orthorhombic indium orthoniobate (Cmmm), under biaxial strain of +1.2% in the (010) plane
functional: PBE
theoretical minimum direct band gap: 2.019 eV

monoclinic Si₂CO₆ (C2), external pressure of 2 GPa
functional: HSE06@PBE
theoretical minimum direct band gap: 8.766 eV

trigonal LaBiS₃ (P3m1), with the lattice vectors of LaYS₃
functional: HSE06@PBE
theoretical minimum direct band gap: 2.159 eV

Al5P4As (I-4)
functional: GW (G0W0 from PBE)
theoretical minimum direct band gap: 2.691 eV

2H-AlCuO₂, external pressure of 3 GPa
functional: HSE06
theoretical minimum direct band gap: 3.980 eV

α-quartz SiO2 (P3221), +3% uniaxial strain along [0001], other dimensions held
functional: PBE0@PBE
theoretical minimum direct band gap: 8.411 eV
experimental value: unstrained SiO2 (P42/mnm): optical gap 8.75 eV (single crystal, 290 K, optical absorption threshold)

cubic disodium oxide (Pn3̄m)
functional: PBEsol
theoretical minimum direct band gap: 0.666 eV

SnSi3 (P-4m2), -1% biaxial strain in the (110) plane
functional: HSE06
theoretical minimum direct band gap: 0.992 eV

pyrochlore Sn₂Ta₂O₇
functional: PBE0@PBE
theoretical minimum direct band gap: 3.479 eV

tetragonal ordered Ga₀.₈Al₀.₂As (I4̄), under biaxial strain of -2.4% in the (001) plane
functional: LDA
theoretical minimum direct band gap: 0.564 eV
experimental value: Ga0.8Al0.2As (alloy, F-43m): band gap 1.7 eV (film, host layers of quantum well solar cell)

trigonal ordered Ga₀.₂₅Al₀.₇₅N (P3m1)
functional: GW (G0W0 from PBE)
theoretical minimum direct band gap: 4.836 eV
experimental value: Ga0.25Al0.75N (alloy, wurtzite, P63mc): band gap 5.25 eV (film, 300 K, deep-UV photoluminescence)

monoclinic La₂TaSbO₈ (Cm), under biaxial strain of -1% in the (010) plane
functional: HSE06+D3(BJ)
theoretical minimum direct band gap: 5.211 eV